Computed values

compound  symmetry  functional  remark  bulk modulus B [GPa]  experiment
ordered AlSb$_{0.5}$As$_{0.5}$  P-4m2  DFT (PBE)  -  57  -
YSc$_{2}$In$_{2}$N$_{5}$  P-1  SevenNet-l3i5 (machine-learned potential)  -  170  -
CoAg$_{2}$Al  R-3m  EAM (force field)  -  134  -
ordered AlP$_{0.875}$As$_{0.125}$  Cm  GFN1-xTB (tight binding)  -  51  -
MoGa2B2  Imm2  PET-OMat-S (machine-learned potential)  -  146  -
HfCo$_{3}$C$_{2}$  P6/mmm  MACE-MPA-0 (machine-learned potential)  -  316  -
La3InC  Pm-3m  DFT (PBE)  -  56  -
ordered Ge$_{0.5}$Si$_{2}$Sn$_{0.5}$C$_{2}$  P3m1  MACE-MPA-0 (machine-learned potential)  doubtful: it relaxed to a cell whose proportions differ from the given one's by over 8%  129  -
rocksalt TaC  -  DFT (PBEsol)  -  346  bulk modulus 344 GPa (room-temperature experiment of Brown et al. 1966)
Ga4Te2SeS  P3m1  DFT (LDA)  -  32  -
HfTe$_{2}$  P-3m1  DFT (LDA)  -  38  -
ordered Sr$_{0.5}$Ca$_{0.5}$ZrO$_{3}$  Imm2  SevenNet-l3i5 (machine-learned potential)  -  150  -
ordered AgTa$_{0.5}$Nb$_{0.5}$O$_{3}$  R3  MACE-MPA-0 (machine-learned potential)  -  123  -
Mg5S3SeTe  Imm2  MACE-MPA-0 (machine-learned potential)  -  48  -
TiWAl$_{6}$  P4/mmm  PET-OMat-S (machine-learned potential)  -  121  -
SnSi$_{2}$Ge$_{3}$  I-4m2  MACE-MPA-0 (machine-learned potential)  -  64  -
MnOsPtGa  F-43m  PET-OMat-S (machine-learned potential)  not the ground state  202  -
L12 TiPd3  Pm-3m  r2SCAN+SOC  -  198  -
Sc$_{3}$AlO$_{6}$  R-3  MACE-MPA-0 (machine-learned potential)  -  179  -
delta′-NbN  -  optB88-vdW  -  309  NbN (hexagonal epsilon-NbN, P63/mmc): bulk modulus 373.3 GPa (ceramic, 300 K, ultrasonic interferometry)
Rh  Fm-3m  CHGNet 0.3.0 (machine-learned potential)  -  227  bulk modulus 271 GPa (fcc)
Li$_{3}$Mg  Fm-3m  MACE-MPA-0 (machine-learned potential)  -  21  -
LuYOsZn  F-43m  PET-MAD-S 1.6 (machine-learned potential)  -  97  -
pyrochlore AgTaO$_{3}$  Fd-3m  PET-MAD-S 1.6+D3(BJ) (machine-learned potential)  -  129  -